First-principles data

formula	symmetry	system	theory	remark	result	experimental value
CdCu2SrSb2	No. 164	-	r2SCAN	-	electronic DOS in a window of about ±0.2 eV centered on the Fermi energy 0.124 states/eV per atom; elastic constant C11 124.0 GPa; elastic constant C12 60.05 GPa; elastic constant C13 32.02 GPa; elastic constant C33 72.63 GPa; elastic constant C44 -6.26 GPa	-
W5Ge3	No. 140	-1% biaxial strain parallel to (001)	PBEsol	-	V/N 15 Å³/atom	-
SnS2O8	C2/m	-	r2SCAN+rVV10	-	mean distance between the tin site and the 6 closest atoms 2.076 Å	-
SrPtO3	Cmcm	-	LDA	-	electron effective mass m* 1.23 m_e	-
NbPbNO2	No. 123	at 6 GPa	HSE06	-	computed band gap 0.5 eV	-
AuHfGeSi	No. 129	with the lattice vectors of HfCuGeSi	WC	-	electronic DOS in a window of about ±0.2 eV centered on the Fermi energy 0.368 states/eV per atom	-
C10H12N2O8S2	P-1	-	r2SCAN	-	computed minimum direct band gap 3.873 eV	-
L12 TaRh3	Pm-3m	-	PBEsol	-	electronic DOS in a window of about ±0.2 eV centered on the Fermi energy 0.525 states/eV per atom; Fermi velocity averaged over the Fermi surface 5.360 10⁵ m/s; G_VRH 169.9 GPa; E_Hill 427.6 GPa; elastic constant C11 459.5 GPa; elastic constant C12 212.2 GPa	-
Hf2Ta7C6	P1	-	PET-OMAD-S (machine-learned potential)	-	V/N 13 Å³/atom	-
GaInSc2N4	No. 44	-	PBEsol	-	ΔEf -1.0 eV per atom	-
Al2CoRh2	No. 139	-	HSE06	doubtful: the cell isn't fully relaxed	V/N 14 Å³/atom	-
ReWNb2S8	No. 25	Pmm2 configuration, 57% heteroatomic pairs	HSE06	-	electronic DOS in a window of about ±0.4 eV centered on the Fermi energy 0.204 states/eV per atom	-
Pd2Yb	No. 227	-	LDA	-	V/N 17 Å³/atom	-
TiHf3C2S2	No. 164	P-3m1 configuration, 5% heteroatomic pairs	PBEsol	-	computed band gap 0.0 eV	-
VMgF5	No. 15	with the lattice vectors of MgInF5	PBEsol+DMFT	-	maximum dynamically screened moment of a d shell in the paramagnetic state 1.967 μ_B; instantaneous d-shell moment (maximum over sites) 2.070 μ_B	-
CuNbO3	P21/c	+2% biaxial strain in the (001) plane, other dimensions held	MACE-MPA-0+D3(BJ) (machine-learned potential)	-	E_strain 9.785 meV/atom; average in-plane stress (σxx + σyy)/2 (tensile > 0) 6.553 GPa	-
Ag2V3TiZr6	No. 25	-	PBEsol	doubtful	V/N 18 Å³/atom	-
InGa3As3Bi	No. 160	-	r2SCAN	-	electronic DOS in a window of about ±0.2 eV centered on the Fermi energy 0.139 states/eV per atom	-
HfAgBaNaS4	No. 82	-	PET-OMat-S (machine-learned potential)	-	V/N 26 Å³/atom	-
Co5V4P5	No. 82	-	PET-OMat-S (machine-learned potential)	-	elastic constant C44 93.40 GPa; Voigt-Reuss-Hill Poisson ratio ν_VRH 0.302; polycrystalline longitudinal elastic wave velocity vl 7.037 km/s; polycrystalline transverse sound velocity 3.750 km/s; Debye temperature derived from elastic moduli 526.0 K	-
Ta3B4	Immm	-	PBEsol	-	V/N 10 Å³/atom	volume = 10.30 Å³/atom (diffraction)
ZnCo3Ti2	No. 164	-	r2SCAN	-	ΔEf -0.3 eV per atom	-
MoReSe4	No. 65	-	LDA	-	computed band gap 0.0 eV	-
Hg4PbS3Se2	No. 107	-	r2SCAN-L	-	electronic DOS in a window of about ±0.2 eV centered on the Fermi energy 0.304 states/eV per atom	-
AlGa2B2As5	No. 8	Cm configuration, 50% heteroatomic pairs	revPBE0	doubtful: it includes the strain energy of another functional's geometry	relative energy taking the Cm atomic ordering with 42% unlike-species pairs as zero -0.334 meV/atom	-
In4AlP4Sb	Imm2	+3% biaxial strain in the (001) plane	HSE06	-	computed band gap 1.0 eV	-
C18H10F2N2	P21/c	-	HISS	-	computed minimum direct band gap 3.173 eV	-
SnNb7	No. 139	+1.2% biaxial strain parallel to (110)	PBEsol	-	electronic DOS in a window of about ±0.2 eV centered on the Fermi energy 1.186 states/eV per atom; E_strain 3.375 meV/atom; average in-plane stress (σxx + σyy)/2 (tensile > 0) 2.364 GPa	-
ZrHfSc6O2	No. 8	-	PBEsol	-	electronic DOS in a window of about ±0.2 eV centered on the Fermi energy 1.109 states/eV per atom; G_VRH 51.00 GPa; E_Hill 129.3 GPa; Voigt-Reuss-Hill Poisson ratio ν_VRH 0.267; polycrystalline longitudinal elastic wave velocity vl 5.571 km/s; polycrystalline transverse sound velocity 3.140 km/s	-
Ni2CoAl3	P4/mmm	-	MACE-MPA-0 (machine-learned potential)	-	V/N 12 Å³/atom	-
Cu5RhMo2	No. 38	-	r2SCAN	-	ΔEf 0.3 eV per atom	-
TiHfAsB	No. 186	with the lattice vectors of HfTiAsP	PBEsol+DMFT	-	maximum dynamically screened moment of a d shell in the paramagnetic state 0.055 μ_B; instantaneous d-shell moment (maximum over sites) 1.526 μ_B; quasiparticle mass renormalization 1.071	-